DFT results

Crystal	Symmetry	Case	Theory	Remark	Result	experimental value
TaMnRh2	P4/mmm	-	PBEsol	-	average DOS within approximately ±0.4 eV of the Fermi level 0.862 states/eV per atom; spin polarization ratio near the Fermi energy 28.28 %; Voigt–Reuss–Hill shear modulus 82.83 GPa; polycrystalline Young's modulus (Hill) 221.3 GPa; elastic stiffness constant C11 317.8 GPa; elastic stiffness constant C12 147.3 GPa	-
Mg3BN3	P4/mmm	-	WC	without LO-TO splitting	maximum zone-center phonon frequency (no LO-TO splitting) 1746 1/cm	-
ordered Hf0.75Ti0.25S0.5Se1.5	P3m1	-	LDA	doubtful: the gap is so narrow that the bands may be crossed or inverted	computed energy band gap 0.09 eV	-
KScSeTe	R3m	-	r²SCAN	-	orientationally averaged effective hole mass (harmonic average) 0.358 m0	-
NiPt2Cu3	Pmmm	-	r²SCAN	-	magnetic moment per atom 0.23 Bohr magnetons per atom	-
Cd7Cu	Fmmm	-	r²SCAN	doubtful: it relaxed to a cell whose proportions differ from the given one's by over 8%	average DOS within approximately ±0.2 eV of the Fermi level 0.318 states/eV per atom	-
Nb3HfO8	Pmmm	-	r²SCAN	-	theoretical density 6.752 g/cm³; mean nearest-neighbor separation 2.031 Å; a 3.020 Å; unit-cell parameter b 6.865 Å; unit-cell edge length c 6.941 Å; Hf-site bond length averaged over the 6 nearest neighbours 2.058 Å	-
Mn2AgSnS4	I-4	-	MACE-MPA-0 (machine-learned potential)	-	formation energy -0.42 eV atom⁻¹	-
ordered Sn0.5Ge0.5O2	Cmmm	-	evGW0@PBEsol	-	computed energy band gap 3.13 eV	-
MoCoNi2Si5	Imm2	-	PET-OMat-S (machine-learned potential)	without LO-TO splitting	maximum zone-center phonon frequency (no LO-TO splitting) 370 1/cm	-
NiCd6	R-3m	-	SCAN+rVV10	-	computed energy band gap 0.00 eV	-
LaIrCu	Imma	-	MS-PBEl	-	average DOS within approximately ±0.2 eV of the Fermi level 0.462 states/eV per atom	-
CuGaO2	Pna2_1	uniaxial strain ε = -0.8% along [001]	PBEsol	-	computed smallest direct gap 0.151 eV	unstrained CuGaO2 (Pna21): band gap 1.47 eV (powder, diffuse reflectance absorption edge)
Ta2NbMo3	R-3m	-	r2SCAN+rVV10	-	average volume per atom 17.2 A^3/atom	-
Mg3Pt2Sn4	C2/m	-	TPSS	-	average DOS within approximately ±0.2 eV of the Fermi level 0.360 states/eV per atom	-
ThSi2-type YSi2	I4_1/amd	ε_biax = +3.6% in the (001) plane, all other strains zero	r2SCAN-L	-	average DOS within approximately ±0.2 eV of the Fermi level 0.455 states/eV per atom; strain energy per atom 26.84 meV atom⁻¹; average in-plane stress (σxx + σyy)/2 (tensile > 0) 5.693 GPa	-
ScSi2	P6/mmm	-	r²SCAN	-	average DOS within approximately ±0.2 eV of the Fermi level 0.582 states/eV per atom; Fermi velocity averaged over the Fermi surface 6.416 10⁵ m/s; energy relative to the Cmcm phase 129.7 meV atom⁻¹	-
ordered InTe0.5Se0.5	P-6m2	-	rev-vdW-DF2	-	lowest optical-branch frequency at the BZ center (negative for an imaginary mode) 21.54 1/cm	-
LaGdO3	P2/c	-	HSE06	doubtful: it includes the strain energy of another functional's geometry	formation energy -3.50 eV atom⁻¹	-
Y3Sc2In2N7	I4/mmm	-	PBEsol	doubtful: the gap is so narrow that the bands may be inverted	electron band mass 0.18 m0	-
ordered LaLiSi0.25Ge0.75	C2	-	HSE12	-	computed energy band gap 0.00 eV	-
NbMo5	P-3m1	-	AM05	-	computed energy band gap 0.00 eV	-
Cu2ZnGeSTe3	Amm2	-	HSE06	-	computed energy band gap 0.00 eV	-
BaCuZnAl	R3m	-	PBEsol	-	formation energy -0.21 eV atom⁻¹	-